GGA-PBEsol run on KSbTe₂ [R3m] finished: theoretical band gap = 0.58 eV
r²SCAN run on ZrCrIr6 [P4/mmm], on the lattice of TaCrIr6 finished: mean distance to the nearest neighbour = 2.670 Å, mean distance from the Zr site to its 12 nearest neighbours = 2.770 Å
MACE-MPA-0 (machine-learned potential) run on cubic perovskite BRh₃Sc finished: volume = 14.0 Å³ per atom [experimental value: volume 13.56 Å³/atom (diffraction)]
AM05 run on Cu₂IN [P6̄m2] (remark: doubtful: it includes the strain energy of another functional's geometry) finished: energy of formation = 0.88 eV per atom
HSE06+D3(BJ) run on C₁₇H₂₂B₁₀ [P1̄], at 1.5 GPa finished: mean electron mass = 3.33 electron masses
HSE12s run on SrCa7Ni4 [P1], +4.5% biaxial strain in the (100) plane, other dimensions held finished: density of states within about 0.4 eV of the Fermi level = 0.626 states/eV per atom
GGA-PBEsol run on TaNi7 [Fm-3m] finished: density = 10.95 g/cm³, mean distance to the nearest neighbour = 2.513 Å, lattice constant a = 7.107 Å, mean distance from the Ta site to its 12 nearest neighbours = 2.513 Å
TM run on WZ indium arsenide, +6.75% shear strain between [0001] and [1-100] finished: energy relative to the unstrained cell = 7.737 meV/atom, shear stress = 1.301 GPa
HSE run on BrI₂Na₃ [Cc] (remark: doubtful: it includes the strain energy of another functional's geometry) finished: energy relative to the Imm2 order = -0.600 meV/atom
r²SCAN run on Co₂GaU₂ [P4/mbm] (remark: doubtful) finished: density of states within about 0.2 eV of the Fermi level = 1.250 states/eV per atom
GGA-PBEsol run on LaLiS₂ [R3̄m] finished: volume = 22.2 Å³ per atom
MACE-MPA-0 (machine-learned potential) run on Cs₂HfO₃ [Cmce] finished: volume = 25.8 Å³ per atom
r²SCAN run on Au₆CdSb [Pmm2] finished: volume = 18.7 Å³ per atom
GGA-PBEsol run on AgAlMg₂Te₄ [I4̄2m] (remark: without LO-TO splitting) finished: top optical phonon = 304 cm⁻¹
vdW-DF-cx run on Cu₆Pd₂SbSn₃ [Pmm2] (remark: doubtful: it includes the strain energy of another functional's geometry) finished: energy of formation = 0.06 eV per atom
GGA-PBEsol run on WCoGe [Pnma] finished: energy of formation = -0.08 eV per atom
r²SCAN run on AgAlBr₃F [P1] finished: energy of formation = -1.57 eV per atom
GGA-PBEsol run on Bi₂O₈PdPt [P2/m] finished: density = 9.143 g/cm³, mean distance to the nearest neighbour = 2.027 Å, lattice constant a = 4.765 Å, lattice constant b = 6.670 Å, lattice constant c = 4.843 Å, β of the conventional cell = 90.63 °
PET-OMat-S (machine-learned potential) run on MgSe₄Tl₂ [P4̄2m] finished: shear modulus (Hill average) = 12.44 GPa, Young's modulus (Hill average) = 31.79 GPa, elastic constant C11 = 34.55 GPa, elastic constant C12 = 20.84 GPa, elastic constant C13 = 18.76 GPa, elastic constant C33 = 29.89 GPa
PBEsol+DMFT run on NiSb₄Te₇ [P3̄m1], at 4 GPa finished: largest lasting moment of a d shell in the paramagnet = 0.455 μB, largest instantaneous moment of a d shell = 1.008 μB, mass enhancement of the quasiparticles = 1.550
r²SCAN-L run on FePt4Pd [P4/mmm], spins parallel finished: density of states within about 0.4 eV of the Fermi level = 1.152 states/eV per atom, spin polarisation near the Fermi level = -4.44 %, largest spin moment on one atom = 3.046 μB
r²SCAN run on La₂SiO₅ (lanthanum oxyorthosilicate) [C2/c], -3% biaxial strain in the (001) plane finished: longest distance from Si to its first shell of neighbours = 1.648 Å, strain normal to the (001) plane = 1.579 %
LDA run on NaBrF2 [R-3m] finished: mean electron mass = 0.75 electron masses
GGA-PBEsol run on CuGe₂La₂Pd [P6̄m2] finished: volume = 21.9 Å³ per atom